First-principles data

Calculations on the V_{Te} (q = 0) defect (site 4 of 4) in BiSbSeTe2 in P1 (30-atom host supercell, chemical potentials taken from the elemental phases) with DFT-PBE (remark: doubtful: it includes the strain energy of another functional's geometry) yield a ΔEf of 1.33 eV. Calculations on ordered Mg0.25Zn0.25Cd0.5O in Cmc21 with DFT-PBEsol yield a harmonic average of the effective mass of holes over crystal directions of 0.442 m₀ and a mixing energy relative to MgZn3O4 and MgCd3O4 in the Cmc21 structure of 4.705 meV atom⁻¹. Calculations on Cu substituting for Fe in LiFeP in P4/nmm (1 in 8) with SCAN yield an average DOS within approximately ±0.4 eV of the Fermi level of 0.362 states/eV per atom. With DFT-PBE, we obtain for V5Si3 in P63/mcm an average DOS within approximately ±0.4 eV of the Fermi level of 0.951 states/eV per atom, a spin polarisation near the Fermi level of 1.13 % and a maximum local spin moment of 0.250 μ_B. With PBEsol0, we obtain for the Sc_{Ga} (q = 0) defect in ScGa2Al3N6 in C2/m (36 atoms per supercell) a calculated largest Eg near the Fermi energy of 4.397 eV and a calculated HOMO-LUMO gap of 4.397 eV. Calculations on the V_{Si} (q = 0) defect in LiSi2N3 in Cmc21 (36 atoms per supercell) with r²SCAN+D4 yield a calculated largest Eg near the Fermi energy of 4.173 eV and a calculated HOMO-LUMO gap of 0.347 eV. Experimentally, undoped LiSi2N3 (Cmc21) has an optical gap of 6.4 eV (the energy of exciton creation, at an unstated temperature, by diffuse reflectance). With DFT-HSE06, we obtain for YNbO4 in P21 a calculated band gap Eg of 4.07 eV. When YNbO4 (C2/c) is measured, the optical gap is 4.3 eV (luminescence excitation spectrum). Calculations on Fe3NiB4 in Pmn21 with DFT-PBEsol yield a lattice parameter a of 2.945 angstrom, a b-axis lattice constant of 10.61 angstrom, a c of 3.949 angstrom, a ρ of 7.253 g cm⁻³, an average nearest-neighbor distance ⟨dNN⟩ of 1.947 angstrom and an average distance from Ni to its 7 nearest neighbors of 2.125 angstrom. With DFT (LDA), we obtain for the Cu_{i} (q = 0) defect in 1T-TiSe2 in P-3m1 (27 atoms per supercell) (remark: doubtful) an average DOS within approximately ±0.4 eV of the Fermi level of 0.375 states/eV per atom. With DFT-PBE, we obtain for the (100) surface of Pb4SnS4Se in I4mm (4.3 Å film) a specific surface energy of 0.16 J/m2. Calculations on the Pd_{Y} (q = 0) defect in Y3Pd4 in R-3 (28 atoms per supercell) with DFT-r2SCAN yield an average DOS within approximately ±0.4 eV of the Fermi level of 0.441 states/eV per atom. Calculations on BaPbHf2O6 in I4mm with DFT-PBEsol yield a formation enthalpy of -2.99 eV atom⁻¹.